orthorhombic Li5PS4Cl2 (Amm2, #38), ε = +1.5% along [010], all other strain components zero by HSE06 -> calculated E_g (direct) 4.091 eV
Cd3S2Se (P3m1), -3% biaxial strain in the (0001) plane by r²SCAN -> calculated E_g (direct) 0.987 eV
trigonal Ge5Si (P3m1, #156) by PBE0 -> calculated E_g (direct) 1.312 eV
tetragonal RbSrClI2 (P4/mmm, #123), under an applied pressure of 4 GPa by PBEsol -> calculated E_g (direct) 3.870 eV
orthorhombic hafnium silicate (Cmmm, #65), +1.2% (001) biaxial strain by r²SCAN -> calculated E_g (direct) 2.281 eV
tetragonal BaPbSn2O6 (P4/mmm, #123), ε = +1% along [001], all other strain components zero by PBE -> calculated E_g (direct) 1.428 eV
rhombohedral ordered Mg0.5Hg0.5Se0.5Te0.5 (R3m, #160) by HSE06@PBE -> calculated E_g (direct) 1.017 eV
monoclinic ordered Mg0.25Zn0.75S (Pm, #6), ε = +2.4% along [010], all other strain components zero by PBEsol -> calculated E_g (direct) 2.173 eV [measured: Mg0.25Zn0.75S (alloy, P63mc): band gap 3.95 eV (film, 300 K, optical transmission)]
YScSi2O7 (C2) by HSEsol -> calculated E_g (direct) 6.690 eV
trigonal ordered ZnS0.75Se0.25 (P3m1, #156), ε = +2% along [0001], all other strain components zero by PBE -> calculated E_g (direct) 1.666 eV
monoclinic SnZn2CdO4 (Pm, #6) by MS2 -> calculated E_g (direct) 0.763 eV
SnGeSe2 (Pmn21) by GW (G0W0 from PBE) -> calculated E_g (direct) 1.096 eV
rhombohedral InLiH2F2 (R3m, #160), under an applied pressure of 2 GPa by optB88-vdW -> calculated E_g (direct) 2.855 eV
ZrTiO4 (I-4m2), +1.5% biaxial strain in the (001) plane by GW (G0W0 from PBE) -> calculated E_g (direct) 3.929 eV [measured: unstrained ZrTiO4 (alloy, Pbcn): band gap 3.65 eV (diffuse reflectance at room temperature)]
hexagonal Zn2InGaO5 (P63/mmc, #194) by GLLB-SC -> calculated E_g (direct) 3.140 eV [measured: band gap 3.23 eV (powder, optical gap)]
LiCu3O2 (R-3m) by PBE+U -> calculated E_g (direct) 1.469 eV
monoclinic PbCdS2 (Cm, #8) by PBEsol -> calculated E_g (direct) 1.328 eV
orthorhombic barium titanate, -1.2% (100) biaxial strain by r²SCAN -> calculated E_g (direct) 2.713 eV [measured: unstrained BaTiO3 (tetragonal, P4mm): smallest direct gap 3.13 eV (single crystal, 298 K, from k^2 extrapolation, optical absorption edge)]
W3Se5S, two-dimensional structure, biaxial strain ε_∥ = +1% by PBE -> calculated E_g (direct) 1.480 eV
Ga3AlO6 (Cm), +1.6% biaxial strain in the (001) plane, other dimensions held by optB88-vdW -> calculated E_g (direct) 2.550 eV [measured: Al0.5Ga1.5O3 (alloy, monoclinic beta, C2/m): band gap 5.15 eV (film, XPS energy loss onset)]
tetragonal ZnSnO2 (P4mm, #99) by PBE+D3(BJ) -> calculated E_g (direct) 1.811 eV
rhombohedral GaSbSe2Te (R3m, #160), cell parameters taken from InSbSe2Te by PBE+D3(BJ) (remark: doubtful: the gap is so narrow that the bands may be crossed or inverted) -> calculated E_g (direct) 0.674 eV
SrSnHf2O6 (P4/mmm), at 2 GPa by LDA (VWN) -> calculated E_g (direct) 3.001 eV
trigonal ordered Ga0.75Al0.25N (P3m1, #156), ε = -2.25% along [0001], all other strain components zero by HSE06@PBE -> calculated E_g (direct) 3.626 eV [measured: Ga0.75Al0.25N (alloy, P63mc): band gap 3.95 eV (film, 106 nm, 300 K, spectroscopic ellipsometry)]